First-principles data

TlCu2Se2 (I4/mmm) by r2SCAN+rVV10 -> density 7.86 g/cm³, E_hull (compound itself excluded from the hull) -48 meV/atom, E_coh per atom 3.52 eV atom⁻¹, density of states at the Fermi energy 0.43 per eV per atom
Sr2ThSe4 (Cmmm) by HSEsol -> atomic volume 33.7 Å³ per atom
Sc(OH)2Br (Pcca) by r2SCAN+rVV10 -> atomic volume 14.1 Å³ per atom
Ta4Ni3P (I4/mcm) by PBE -> magnetic moment per atom 0.00 μ_B/atom
PtPoO4 (C2/c) by r2SCAN+rVV10 -> atomic volume 11.8 Å³ per atom
tau-boride Nb2Ni21B6 by r2SCAN -> ΔEf -0.31 eV atom⁻¹
Ni2ZrTe2 (I-42d) by PBE -> density 7.08 g/cm³, E_hull (compound itself excluded from the hull) -35 meV/atom, E_coh per atom 4.69 eV atom⁻¹
CuIn2TiO6 (Pmmn) by r2SCAN+U -> ΔEf -2.11 eV atom⁻¹
MoRhP (P-62m) by r2SCAN -> magnetic moment per atom 0.00 μ_B/atom
YCuS2 (P2_12_12_1) by HSE06 -> calculated minimum direct energy gap 2.09 eV
K3NaH4 (Pm-3m) by r2SCAN -> bulk modulus B 16 GPa
SrHgO2 (R-3m), start: r²SCAN by G0W0 from r2SCAN -> smallest direct quasiparticle gap from G0W0 on top of r2SCAN 4.88 eV, lowest direct bandgap relative to the fundamental bandgap (one-shot GW from r2SCAN) 0.25 eV
GeCl2 (P62) by rev-vdW-DF2 -> ΔEf -0.90 eV atom⁻¹
SrUON2 (Pnma) by r2SCAN -> calculated minimum direct energy gap 1.54 eV, calculated energy gap including spin-orbit interaction 0.92 eV
LaFeO3 (P31c) by r2SCAN+U -> ΔEf -2.75 eV atom⁻¹ [lab value: LaFeO3 (Pnma): formation enthalpy -1351 kJ/mol (compiled experimental thermochemistry)]
Be2SiON2 (Cmc2_1) by r2SCAN, harmonic -> minimum optical phonon frequency at q = 0 (r2SCAN, imaginary given as negative) 259 cm⁻¹, min. cell-doubling phonon freq. (r2SCAN, imaginary as negative) 135 cm⁻¹, softest unstable phonon frequency calculated with the r2SCAN functional (negative, or 0 if there is none) 0 cm⁻¹, phonon cutoff frequency from r2SCAN 1109 cm⁻¹, phonon DOS centroid (r2SCAN) 624 cm⁻¹, band-edge frequency ratio f_upper/f_lower of the first phononic bandgap calculated with r2SCAN (1 if no gap exists) 1